{"formula": "KNaS", "sg": "P4/nmm", "xc": "evGW0@PBEsol", "calculated maximum gap around the Fermi energy [eV]": 4.285, "calculated electronic gap between occupied and empty levels [eV]": 4.285}
{"formula": "In3AsSSe2", "sg": "Pmn21", "case": "Sb substituting for As (SbAs), substituted fraction x = 1/4", "xc": "DD-r²SCANH", "calculated maximum gap around the Fermi energy [eV]": 1.296, "calculated electronic gap between occupied and empty levels [eV]": 1.296}
{"formula": "BiTaO4", "sg": "P-1", "xc": "DD-RSH-CAM", "calculated maximum gap around the Fermi energy [eV]": 4.950, "calculated electronic gap between occupied and empty levels [eV]": 4.950, "measured": "band gap = 2.77 eV (powder, UV-visible diffuse reflectance)"}
{"formula": "BeO", "sg": "P42/mnm", "xc": "B3LYP", "calculated maximum gap around the Fermi energy [eV]": 9.591, "calculated electronic gap between occupied and empty levels [eV]": 9.591, "measured": "BeO (P63mc): band gap = 10.4 eV"}
{"formula": "spinel Mg2GeO4", "case": "Te substituting for Mg (TeMg), substituted fraction x = 1/16", "xc": "PBE0", "remark": "doubtful", "calculated maximum gap around the Fermi energy [eV]": 2.570, "measured": "Mg2GeO4 (spinel, Fd-3m): optical gap = 5.1 eV (film, spectroscopic ellipsometry)"}
{"formula": "CdZn5SSe5", "sg": "P3m1", "case": "Ga substituting for Zn (site 1 of 5), 1 in 15", "xc": "DD-r²SCANH", "calculated maximum gap around the Fermi energy [eV]": 1.621, "calculated electronic gap between occupied and empty levels [eV]": 0.000}
{"formula": "Cd5PbS3Se3", "sg": "Cm", "xc": "GW (G₀W₀@r²SCAN)", "calculated maximum gap around the Fermi energy [eV]": 1.805, "calculated electronic gap between occupied and empty levels [eV]": 1.805}
{"formula": "GaAl3N4", "sg": "I-42m", "case": "neutral H interstitial, 40-atom cell", "xc": "HSE06", "calculated maximum gap around the Fermi energy [eV]": 4.441, "calculated electronic gap between occupied and empty levels [eV]": 0.000, "measured": "Al0.75Ga0.25N (alloy, wurtzite, P63mc): band gap = 5.25 eV (film, 300 K, deep-UV photoluminescence)"}
{"formula": "Ga2SrSe2Te2", "sg": "Cccm", "case": "neutral antisite Sr on the Te sublattice (SrTe), cell size N_atoms = 28", "xc": "HSE06", "remark": "doubtful", "calculated maximum gap around the Fermi energy [eV]": 0.631}
{"formula": "Ga2In2S3Se3", "sg": "Cm", "xc": "HSE06+D3(BJ)", "calculated maximum gap around the Fermi energy [eV]": 0.943, "calculated electronic gap between occupied and empty levels [eV]": 0.943}
{"formula": "CdAgLaP2", "sg": "P3m1", "xc": "HSE06", "calculated maximum gap around the Fermi energy [eV]": 1.173, "calculated electronic gap between occupied and empty levels [eV]": 1.173}
{"formula": "Cs2GeSe4", "sg": "P-1", "case": "neutral Xe interstitial defect (Xe_i), cell size N_atoms = 28", "xc": "DD-RSH-CAM", "calculated maximum gap around the Fermi energy [eV]": 3.517, "calculated electronic gap between occupied and empty levels [eV]": 3.517}
{"formula": "ordered PbS0.625Se0.375", "sg": "P-1", "case": "neutral H interstitial defect (H_i), cell size N_atoms = 32", "xc": "HSE06", "calculated maximum gap around the Fermi energy [eV]": 0.613, "calculated electronic gap between occupied and empty levels [eV]": 0.000}
{"formula": "ThLi2Cs2Se4", "sg": "C2/m", "xc": "r2SCAN", "calculated maximum gap around the Fermi energy [eV]": 2.445, "calculated electronic gap between occupied and empty levels [eV]": 2.445}
{"formula": "Al2ZnSe3Te", "sg": "P1", "case": "neutral vacant Al site (VAl) (site 2 of 2), cell size N_atoms = 35", "xc": "WC", "calculated maximum gap around the Fermi energy [eV]": 0.980, "calculated electronic gap between occupied and empty levels [eV]": 0.074}
{"formula": "ZnAg2ScF7", "sg": "Imm2", "case": "In substituting for Zn (InZn), substituted fraction x = 1/4", "xc": "HSE06", "remark": "doubtful: a missing or small moment may come from starting with too little spin, or none", "calculated maximum gap around the Fermi energy [eV]": 2.268, "calculated electronic gap between occupied and empty levels [eV]": 0.000}
{"formula": "Ba2GeSe4", "sg": "P21/m", "xc": "ωB97X", "calculated maximum gap around the Fermi energy [eV]": 7.221, "calculated electronic gap between occupied and empty levels [eV]": 7.221}
{"formula": "Zn3S2Te", "sg": "P3m1", "case": "Se substituting for Te (SeTe), substituted fraction x = 1/4", "xc": "HSE06", "calculated maximum gap around the Fermi energy [eV]": 1.549, "calculated electronic gap between occupied and empty levels [eV]": 1.549}
{"formula": "SnCd3Se4", "sg": "I-42m", "case": "Li substituting for Sn (LiSn), substituted fraction x = 1/4", "xc": "RS-DDH", "remark": "doubtful: a missing or small moment may come from starting with too little spin, or none", "calculated maximum gap around the Fermi energy [eV]": 1.011, "total spin moment per cell [Bohr magnetons]": 0.000, "largest on-site spin moment [Bohr magnetons]": 0.000}
{"formula": "ordered Ga0.875Al0.125Se", "sg": "P3m1", "xc": "DD-RSH-CAM", "calculated maximum gap around the Fermi energy [eV]": 2.139, "calculated electronic gap between occupied and empty levels [eV]": 2.139}
{"formula": "TaAgCl6", "sg": "R-3", "case": "Ni substituting for Ag (NiAg), substituted fraction x = 1/4", "xc": "WC", "calculated maximum gap around the Fermi energy [eV]": 0.976, "calculated electronic gap between occupied and empty levels [eV]": 0.000}
{"formula": "rock-salt ZnO", "sg": "Fm-3m", "case": "H substituting for O, 1 in 16", "xc": "HSE06", "calculated maximum gap around the Fermi energy [eV]": 3.063, "calculated electronic gap between occupied and empty levels [eV]": 0.000, "measured": "undoped ZnO (hexagonal, P63mc): band gap = 3.3 eV"}
{"formula": "CdCu2GeSe4", "sg": "Pc", "xc": "r2SCAN", "calculated maximum gap around the Fermi energy [eV]": 0.475, "calculated electronic gap between occupied and empty levels [eV]": 0.197, "measured": "CdCu2GeSe4 (α, stannite type, I-42m): band gap = 1.2 eV"}
{"formula": "In2Ga2PAs3", "sg": "Amm2", "case": "Ti substituting for In, 1 in 8", "xc": "r2SCAN", "calculated maximum gap around the Fermi energy [eV]": 0.333, "calculated electronic gap between occupied and empty levels [eV]": 0.333}
{"formula": "AgAlO2", "sg": "Pna21", "case": "P substituting for O (3-fold site), 1 in 16", "xc": "DD-r²SCANH", "calculated maximum gap around the Fermi energy [eV]": 1.944, "calculated electronic gap between occupied and empty levels [eV]": 1.944, "total spin moment per cell [Bohr magnetons]": 1, "largest on-site spin moment [Bohr magnetons]": 0.324, "measured": "AgAlO2 (Pna21): optical gap = 2.8 eV (give or take 0.1, at an unstated temperature, by diffuse reflectance, on a powder)"}
{"formula": "AlInSe3", "sg": "Cmc21", "xc": "r²SCAN+D3(BJ)", "calculated maximum gap around the Fermi energy [eV]": 1.637, "calculated electronic gap between occupied and empty levels [eV]": 1.637}
{"formula": "In2Ga4N5As", "sg": "P3", "case": "neutral N vacancy (next to 4 Ga), 36-atom cell", "xc": "r2SCAN", "calculated maximum gap around the Fermi energy [eV]": 1.351, "calculated electronic gap between occupied and empty levels [eV]": 0.000}
{"formula": "AgCaSeCl", "sg": "R-3m", "case": "Pb substituting for Ag (PbAg), substituted fraction x = 1/8", "xc": "DSH", "calculated maximum gap around the Fermi energy [eV]": 2.582, "calculated electronic gap between occupied and empty levels [eV]": 0.361, "total spin moment per cell [Bohr magnetons]": 1, "largest on-site spin moment [Bohr magnetons]": 0.120}
{"formula": "KMg2Cd2As3", "sg": "R-3m", "xc": "HSE06", "calculated maximum gap around the Fermi energy [eV]": 0.862, "calculated electronic gap between occupied and empty levels [eV]": 0.862}
{"formula": "Zn5MgO6", "sg": "P2", "xc": "WC", "calculated maximum gap around the Fermi energy [eV]": 1.018, "calculated electronic gap between occupied and empty levels [eV]": 1.018}
{"formula": "InCs2Cl5", "sg": "I4mm", "case": "Ga substituting for In (GaIn), substituted fraction x = 1/4", "xc": "HSE06", "calculated maximum gap around the Fermi energy [eV]": 4.836, "calculated electronic gap between occupied and empty levels [eV]": 4.836}
{"formula": "scheelite-type VYO4", "case": "neutral O interstitial (O_i), cell size N_atoms = 24", "xc": "r2SCAN", "calculated maximum gap around the Fermi energy [eV]": 2.727, "calculated electronic gap between occupied and empty levels [eV]": 2.727, "measured": "undoped VYO4 (I41/amd): optical gap = 4.0 eV (absorption edge, approximate)"}